DFT results

Formula, Space group, Functional, Mean atomic volume [Å^3/atom], expt.
VO2F, "P1, #1", r²SCAN, 12.4, -
BiNi3Se6, R-3, r²SCAN, 22.9, -
Ba6AgInN2, P-6m2, r²SCAN, 35.4, -
BaMo2N4, "P6_322, #182", r²SCAN, 17.9, -
Cs3NbSe2S2, "Fmm2, #42", r2SCAN+rVV10, 38.0, -
tetradymite-type Bi2TeSe2, "R-3m, #166", PBE, 33.9, volume 29.43 Å³/atom (diffraction)
Nb4N3, "P-3m1, #164", PBEsol, 11.8, -
TaMoTe4, "Pmn2_1, #31", r2SCAN+rVV10, 26.0, -
Y3Al4SbSe12, "Pm, #6", r2SCAN+rVV10, 27.7, -
ThPo, P63/mmc, r2SCAN+rVV10, 33.3, -
CsSbSe2, "C2/c, #15", r2SCAN+rVV10, 39.7, CsSbSe2 (P21/c): volume 35.65 Å³/atom (diffraction)
Li3Pt2Bi2, "I-42d, #122", r2SCAN+rVV10, 18.4, -